wurtzite GaSb [P63mc] by r2SCAN → computed smallest direct gap 0.382 eV [observed: GaSb (P63mc): band gap = 0.84 eV (nanostructure, monochromated valence EELS onset)]
zinc-blende CdS [F-43m], +2% uniaxial strain along [111], other dimensions held by AM05 → computed smallest direct gap 1.174 eV [observed: unstrained CdS (sphalerite, F-43m): band gap = 2.42 eV (298 K)]
KCuH2O2 [Pm] by HSE06 → computed smallest direct gap 2.471 eV
ordered Sc0.5Al0.5N [P4/mmm] by PBEsol0 → computed smallest direct gap 2.495 eV
ordered Mg0.5Zn0.5O [P3m1], -1.5% biaxial strain in the (0001) plane by GW (G0W0 from PBEsol) → computed smallest direct gap 3.618 eV [observed: Mg0.5Zn0.5O (alloy, P63mc): band gap = 4.5 eV (film)]
wurtzite MgO by TPSS → computed smallest direct gap 3.469 eV [observed: MgO (Fm-3m): band gap = 7.8 eV]
ordered Sc0.6Ga0.4N [I4/mmm] by PBE → computed smallest direct gap 0.488 eV
Ba2WTeO8 [I-4] by r2SCAN → computed smallest direct gap 3.843 eV